C40 CrSi2, uniaxial [0001] strain of -1%; DFT (r2SCAN); volume 11.5 Å³ per atom; vs lab value: unstrained CrSi2 (P6422): volume = 12.02 Å³/atom (diffraction)
MoRu2Al6 (Fmmm); MS0; volume 14.3 Å³ per atom
TaCo5Al4 (P4/mmm), at 6 GPa; DFT (r2SCAN); volume 11.4 Å³ per atom
YTaPb (P4/nmm); DFT (r2SCAN); volume 24.4 Å³ per atom
TaW3Se8 (P-6m2), +2% uniaxial strain along [11-20]; GFN1-xTB (tight binding); volume 19.0 Å³ per atom
1T-PdSe2, uniaxial [0001] strain of +1.2%; MACE-MPA-0 (machine-learned potential); volume 20.6 Å³ per atom; vs lab value: unstrained PdSe2 (Pbca): volume = 21.20 Å³/atom (diffraction)
Rh2Au4In7Sn (Pm); DFT (PBEsol); volume 21.7 Å³ per atom
Hg2MgSeTe2 (P3m1); DFT (PBEsol); volume 31.8 Å³ per atom